We ran MACE-MPA-0 (machine-learned potential) on lacunar spinel GaMo4Se8 and found that its average volume per atom is 21.0 Å³/atom. Experiment gives it a volume of 20.20 Å³/atom (65 K, diffraction).